According to HSE, CaHfO3 (space group Ima2, no. 46) has a calculated least direct gap of 5.83 eV, a density of 6.82 g/cm³ and an energy above competing phases of 63 meV/atom. According to HSE, Mg2SbN3 (space group C2/m, no. 12) has a calculated least direct gap of 3.54 eV. According to HSE, LiZr2N3 (space group Cmcm, no. 63) has a calculated band gap of 1.4 eV. At the r²SCAN level, Ba2Sr2Ti3GeO12 (space group Pn-3m, no. 224) shows a largest coupling of a longitudinal thickness vibration of 22.7 %, a largest longitudinal piezoelectric strain coefficient of 67.0 pC/N, a largest longitudinal piezoelectric stress coefficient of 11.01 C/m², a largest transverse coefficient e31,f of a clamped film of 8.76 C/m², a largest longitudinal piezoelectric voltage coefficient of 26.5 mV m/N and a largest harvesting figure e31,f²/ε of 28.3 GPa. According to r2SCAN with the coupling to phonons, Zr4Tc3Pt (space group Im-3m) has a Sommerfeld coefficient γ in r2SCAN of 9.97 mJ/(mol K²). At the r²SCAN level, GeNCl (space group Pca21, no. 29) shows a density-of-states mass of the electrons of 0.45 mₑ, an electron mass in the lightest direction of 0.33 mₑ, an electron mass in the heaviest direction of 0.69 mₑ, an electrons' distance to the next band at their edge of 1.50 eV, a density-of-states mass of the holes of 4.84 mₑ and a hole mass in the lightest direction of 1.99 mₑ. According to r²SCAN, B2 PtAl has an energy of formation of -1.0 eV per atom. As measured, PtAl (P213) has a formation enthalpy of -199.9 kJ/mol (quoted from the de Boer and Pretorius compilations). At the r2SCAN, from the optical spectrum level, Pt5ZnAs (space group P4/mmm, no. 123) shows a plasma energy of the free electrons of 4.31 eV. At the r²SCAN level, Ba2SbO4 (space group C2/m, no. 12) shows an energy of formation of -2.4 eV per atom. At the HSE level, SiO2 (space group P6/mmm) shows an electronic permittivity of 1.94, a lowest optical vibration at Γ of 56 cm⁻¹ and a highest vibration at Γ, with the longitudinal shift of 1310 cm⁻¹. In the lab, SiO2 (α-quartz, P3121) shows an electronic permittivity of 2.4. According to optB88-vdW, SbICl2 (space group Immm, no. 71) has a calculated band gap of 0.2 eV. According to r²SCAN, AlS4 (space group I41/amd) has a density of 2.05 g/cm³, an energy above competing phases of 262 meV/atom, a cohesive energy of 3.44 eV/atom and a states at Fermi level of 0.43 per eV per atom.